Within PBE, MgSiN2 (space group P3m1) (+1.5% biaxial strain parallel to (0001)) is found to have an a-axis lattice constant of 3.155 Å, a lattice parameter c of 5.272 Å, a D_calc of 2.938 g/cm³, a nearest-neighbor distance averaged over all atoms of 1.804 Å, a minimum first-shell distance around Si of 1.650 Å and a longest Si bond length in the first coordination shell of 1.650 Å. Experiment gives unstrained MgSiN2 (Pna21) a density of 3.12 g/cm³ (X-ray density, X-ray powder diffraction).
Within PBE, AlFe2B2 (space group Cmmm) is found to have an a-axis lattice constant of 2.916 Å, a lattice parameter b of 11.02 Å, a lattice parameter c of 2.852 Å, a D_calc of 5.811 g/cm³ and a nearest-neighbor distance averaged over all atoms of 2.011 Å. In experiments on it, a = 2.925, b = 11.033, c = 2.868 Å (neutron powder diffraction, on the paper's own axes).